compound; symmetry; system; functional; remark; enthalpy of formation [eV atom⁻¹]; observed
Sn2Ir2Ba; Fddd; -; DFT (PBEsol); -; -0.36; -
Mn8CoNi3Al4; P-43m; -; DFT (r2SCAN); doubtful: it includes the strain energy of another functional's geometry; -0.12; -
Zr3TeSe2; R32; -; DFT (PBEsol); -; -1.27; -
AgCuB2F10; P4; -; optB86b-vdW; doubtful: it includes the strain energy of another functional's geometry; -2.23; -
ordered Sn0.5Ge0.5Sb2Te4; Pm; 2D sheet, 1L; rVV10; -; -0.07; -
TaHf2Se6; C2/m; 2D sheet, 1L; rVV10; -; -0.96; -
Mo2ReSe6; Cm; -; r2SCAN+D3(BJ); -; -0.55; -
FeMnBaAs2; I-4m2; -; DFT (r2SCAN); -; -0.69; -
Ba3NiRu2Ir3Sb2As4; P1; -; DFT (PBEsol); -; -0.58; -
Hf3Al2; P42/mnm; -; DFT (PBEsol); -; -0.33; -
Ga2Ni2YMg; P-3m1; -; SevenNet-l3i5 (machine-learned potential); -; -0.50; -
ordered Hg0.4Zn0.6S0.6Te0.4; Cm; -; vdW-DF2; -; -0.43; -
AlHg2CuTe3Se; Pc; -; DFT (r2SCAN); -; -0.34; -
Sb4SiSe7S; R3m; -; MS2; -; -0.27; -
ordered Mg0.8Hg0.2Se0.2Te0.8; Imm2; -; DFT (r2SCAN); -; -0.92; -
FePtO3; Cmmm; -; DFT (r2SCAN); -; -0.94; -
Zn5Cu4Ba2; C2/m; -; GAM; doubtful: it includes the strain energy of another functional's geometry; 0.19; -
BiHg6Ag2SbO12; R-3; -; r2SCAN+D3(BJ); doubtful: it includes the strain energy of another functional's geometry; -0.66; -
NbLaSi3; P6_3/mmc; -; DFT (PBEsol); -; -0.70; -
Hf4C3N; P4/mmm; -; hybrid DFT (HSE06); doubtful: it includes the strain energy of another functional's geometry; -1.30; -
ordered Hf0.5Zr1.5NbVN4; P1; -; DFT (PBEsol); -; -1.52; -
Hf2Ru; P4/mmm; -; DFT (r2SCAN); -; -0.53; -
parkerite-type Bi2Rh3Se2; -; -; hybrid DFT (HSE06); -; -0.50; -
Ga2CdZn2La2; C2/m; -; optB86b-vdW; doubtful: it includes the strain energy of another functional's geometry; -0.49; -
Pd2NiCo3FeMn; C2/m; -; hybrid DFT (HSE06); doubtful: it includes the strain energy of another functional's geometry; -0.26; -
PtZr2Si2; Immm; -; r2SCAN-L; doubtful: it includes the strain energy of another functional's geometry; -0.97; -
L12 Pd3Y; Pm-3m; -; r2SCAN+SOC; -; -0.89; formation enthalpy -316 kJ/mol (give or take 0.067, by direct synthesis calorimetry)
SnGaPb7; P312; -; OFR2; -; 0.03; -
Mo4W3Ta; Immm; -; PET-MAD-S 1.6 (machine-learned potential); -; -0.04; -
PtCoW2; I4/mmm; -; MACE-MPA-0 (machine-learned potential); -; -0.08; -
SnInSb; P6_3mc; -; SOGGA; doubtful: it includes the strain energy of another functional's geometry; -0.01; -
Zn4Mg3Se7; R3m; -; hybrid DFT (HSE06); doubtful: it includes the strain energy of another functional's geometry; -1.10; -